DFT results

## Al2COZr6 (C2/m, no. 12)
DFT (PBE) results
density of electronic states g(E) within roughly 0.2 eV on either side of the Fermi level: 0.631 states/eV per atom

## ZrMoO5 (Pm), +2% biaxial strain in the (010) plane, other dimensions held
PBE0@PBE results
calculated smallest direct gap: 3.757 eV

## TiRuIrAl (P4mm), +1.2% biaxial strain in the (110) plane
MACE-MPA-0 (machine-learned potential) results
strain-induced change in total energy: 5.419 meV atom⁻¹
average in-plane stress (tensile positive): 4.943 GPa

## CuNiZn2 (Pmmm, no. 47), under biaxial strain of -2.4% in the (010) plane
DFT (PBE) results
density of electronic states g(E) within roughly 0.2 eV on either side of the Fermi level: 0.415 states/eV per atom
Fermi velocity averaged over the Fermi surface: 6.436 10⁵ m/s
strain-induced change in total energy: 2.178 meV atom⁻¹
average in-plane stress (tensile positive): -1.536 GPa

## B2Co2FeNi (Cm, no. 8)
DFT (PBEsol) results
formation energy from the elements: -0.3 eV/atom

## Cd2SSe (R-3m, no. 166)
PBE+SOC results
calculated band-gap energy: 0.0 eV

## Al3Ga3K2 (R3m, no. 160), keeping the K2In3Ga3 lattice
PBE+D3 results
calculated band-gap energy: 0.0 eV

## GeMg4O12Si2Sn (P1, no. 1), (100) plane strained biaxially by +2%, remaining dimensions unchanged
SevenNet-l3i5 (machine-learned potential) results
strain-induced change in total energy: 5.508 meV atom⁻¹
average in-plane stress (tensile positive): 3.312 GPa

## AlTaO4 (Cmc21), +1.5% biaxial strain in the (001) plane
DFT (PBE) results
calculated band-gap energy: 2.9 eV

## Ge2O8SiSn (P-1, no. 2), (001) plane strained biaxially by +1%, remaining dimensions unchanged
HSE06@PBE results
calculated band-gap energy: 3.5 eV

## ClInPTa, isolated sheet, +3% equibiaxial in-plane strain
rSCAN results
remark: doubtful
work function Φ: 4.3 eV

## B20 PtAl (P213), at 2 GPa
RPBE results
remark: doubtful
density of electronic states g(E) within roughly 0.2 eV on either side of the Fermi level: 0.173 states/eV per atom

## NbP2Ta (P3m1, no. 156)
RPBE results
remark: doubtful
density of electronic states g(E) within roughly 0.2 eV on either side of the Fermi level: 0.416 states/eV per atom

## CuMnSb (I-4m2), +1% uniaxial strain along [001]
DFT (PBE) results
density of electronic states g(E) within roughly 0.4 eV on either side of the Fermi level: 0.392 states/eV per atom
largest local magnetic moment (spin contribution): 3.743 Bohr magnetons
experiment: unstrained CuMnSb (F-43m): ordered moment 3.4 μB (for Mn, 10 K, time-of-flight neutron powder diffraction refinement)

## AlAs3GaIn (P3m1, no. 156), under uniaxial strain of +1.5% in the [11-20] direction, other dimensions fixed
DFT (PBE) results
lowest zone-center optical phonon frequency (negative if imaginary): 45.78 cm⁻¹

## Ba3HfPb2O9 (P4/mmm)
SevenNet-l3i5 (machine-learned potential) results
lowest zone-center optical phonon frequency (negative if imaginary): 48.28 cm⁻¹

## zinc blende GeSi (F-43m, no. 216), under biaxial strain of -1% in the (001) plane
MACE-MPA-0 (machine-learned potential) results
remark: without LO-TO splitting
highest Γ-point phonon frequency: 325 cm⁻¹
experiment: Si0.5Ge0.5 (diamond-type random alloy, Fd-3m): highest zone-centre phonon 490 cm⁻¹ (film, 300 K, Raman scattering)

## Al3CoCu2 (P4/mmm, no. 123)
DFT (PBEsol) results
V/N: 12 Å³ per atom

## Mg3Zn4O7 (Imm2)
rigid-ion Morse (force field) results
V/N: 12 Å³ per atom

## Cr4MgNiO8 (F-43m, no. 216), under biaxial strain of +1.2% in the (111) plane
DFT (PBEsol) results
remark: doubtful: a reported test of magnetic order or of stability may not show what is said of it
largest local magnetic moment (spin contribution): 2.295 Bohr magnetons

## Ni3PtSi2Ti2 (Pm, no. 6), under uniaxial strain of -1.2% in the [001] direction
DFT (PBE) results
density of electronic states g(E) within roughly 0.2 eV on either side of the Fermi level: 0.477 states/eV per atom
strain-induced change in total energy: 0.615 meV atom⁻¹
tension-positive uniaxial stress: -1.072 GPa

## InAlNSb (P3m1)
r2SCAN+D3(BJ) results
density of electronic states g(E) within roughly 0.2 eV on either side of the Fermi level: 0.189 states/eV per atom

## PbSn4Se5 (I4/mmm), +1.2% biaxial strain in the (001) plane
DFT (PBE) results
strain-induced change in total energy: 3.171 meV atom⁻¹
average in-plane stress (tensile positive): 1.425 GPa

## C3Hf4N (Pm-3m, no. 221)
DFT (PBE) results
remark: doubtful: it includes the strain energy of another functional's geometry
formation energy from the elements: -1.3 eV/atom